Calculated properties

r²SCAN+rVV10 predicts that Ra2Ca2Bi2O (I4/mmm) has a volume per atom of 32.6 Å³/atom.

HSE06 predicts that PdHfS4 (P-3m1) has a calculated minimum direct energy gap of 1.56 eV.

r²SCAN+U gives rhombohedral K3MnCrO8 (R3m, #160) a magnetic moment per atom of 0.00 μ_B/atom.

r²SCAN+rVV10 gives rhombohedral TlGaO2 (R32, #155) a ΔEf of -1.61 eV per atom.

As measured, BiBr3 (C2/m) has a volume of 36.37 Å³/atom (diffraction). r²SCAN+D4 gives BiBr3 (C2/m) a volume per atom of 36.2 Å³/atom.

r2SCAN gives trigonal Na2BaZnV2O8 (P-3m1, #164) a magnetic moment per atom of 0.00 μ_B/atom.

VASP (PBEsol) predicts that WSe2, doped with 10^20.6 cm⁻³ Ta, grown at 950 °C with anion share 0.3 has a base-10 logarithm of the hole concentration per cm³ of 20.60, an acceptor ionization energy of 0.0789 eV and a chemical potential excess over saturation of -0.342 eV.

PET-MAD gives the (001) face of tetragonal TbNiBN (P4/nmm, #129) a N2 dissociation TS energy from a machine-learning potential on structures it optimized of 4.43 eV, a ΔE_ads of undissociated N2 (relaxed and computed with an ML potential) of -0.22 eV and a N2 dissociation final-state energy EFS (adjacent fragments, ML potential energies and geometries) of 3.75 eV.

r2SCAN gives the (100) surface of RaPtSi (P213) a surface energy γ of 0.90 J/m^2.

r2SCAN gives monoclinic CrAsP (C2/m, #12) a highest magnetic moment on any atom of 1.23 μ_B, a μ0M of 0.00 T, a magnitude of the spin polarisation P at the Fermi energy of 0.0 % and an energy change from FM to the most stable non-FM ordering of -43 meV per magnetic atom.

r²SCAN+rVV10 predicts that the (001) surface of BaSiO3 (P212121) has a valence band maximum below the vacuum level of 5.19 eV.

r²SCAN+rVV10 predicts that tetragonal ThPt2Ge2 (I4/mmm, #139) has a ρ of 13.42 g/cm^3, a crystal binding energy relative to isolated atoms of 6.24 eV per atom and a total density of states (TDOS) at EF of 0.44 per eV per atom.

HSE06 gives trigonal BaMg2Bi2 (P-3m1, #164) a calculated minimum direct energy gap of 1.12 eV.

r2SCAN gives orthorhombic HoNiAl4 (Cmcm, #63) a ρ of 5.45 g/cm^3, a decomposition energy (negative if stable) of -3 meV atom⁻¹ and a total density of states (TDOS) at EF of 0.32 per eV per atom.

Our DFT code (PBEsol) gives GaN: GaN with 1 Si added and 2 Ga removed, in charge state −2, structure 107934 a ΔE vs. initial structure of -0.62 eV.

r²SCAN+rVV10 gives the (110) surface of Cu3TaTe4 (P-43m) an ionisation potential from a semi-local functional of 4.59 eV and an EA (semi-local DFT) of 3.34 eV.